Computed values

Ga₂S₃ (gallium sesquisulfide) in P6₁22 by r²SCAN → volume 21.9 Å³ per atom [experimental value: Ga2S3 (Cc): volume 21.34 Å³/atom (294 K, diffraction)]
In5SnBi in P4/mmm by r²SCAN → volume 28.8 Å³ per atom
CsNpVI6 in P312 by r2SCAN+U → volume 50.6 Å³ per atom
TiPdGe in P6̄2m by r²SCAN → volume 15.5 Å³ per atom [experimental value: volume 15.52 Å³/atom (293 K, diffraction)]
Zr₂Rh in Cmcm by r²SCAN → volume 19.2 Å³ per atom
Pt₃Ag in P4/mmm by r²SCAN → volume 15.7 Å³ per atom [experimental value: Pt3Ag (Pm-3m): volume 14.83 Å³/atom (diffraction)]
In2SbTe in P4/mmm by r2SCAN+rVV10 → volume 28.5 Å³ per atom
Cs₄K₂BiAs in P6̄m2 by r2SCAN+rVV10 → volume 47.3 Å³ per atom
Na₂RhF₅ in Cmcm by r²SCAN → volume 15.1 Å³ per atom
Rb₃AcBi₂S₆ in C2/m by r2SCAN+rVV10 → volume 29.7 Å³ per atom
Cs₃Mg₂PuBr₉ in P3̄m1 by r2SCAN+rVV10 → volume 33.5 Å³ per atom
K₂ErYTe₄ in P2/m by r2SCAN+rVV10 → volume 34.6 Å³ per atom
BaGaO(BO₃) in Pccn by r²SCAN → volume 15.7 Å³ per atom
Sr₄Zn₂GaSi₅ in P6̄m2 by r²SCAN → volume 23.7 Å³ per atom
CoRh5Zn4 in P4/mmm by r²SCAN → volume 13.3 Å³ per atom
K₄Mn₂O₇ in C2/m by r2SCAN+U → volume 16.8 Å³ per atom
KCoF₄ in Cmcm by r2SCAN+U → volume 14.8 Å³ per atom
Nb₂PdSe₂S₄ in C2/m by r2SCAN+rVV10 → volume 20.3 Å³ per atom
La₄CuMn₃O₁₂ in P1̄ by r2SCAN+U → volume 11.9 Å³ per atom
SrMn₄S₈ in R3̄m by r²SCAN → volume 22.7 Å³ per atom
Sr₃Rh₆Bi₅ in Pmmn by r²SCAN → volume 23.5 Å³ per atom
HoCoGe in Pnma by r²SCAN → volume 17.3 Å³ per atom
La₂NiGaSi₂ in Imm2 by r²SCAN → volume 21.5 Å³ per atom
C12H14Cl2N2Pd in P-1 by r2SCAN+rVV10 → volume 10.1 Å³ per atom [experimental value: volume 10.49 Å³/atom (100 K, diffraction)]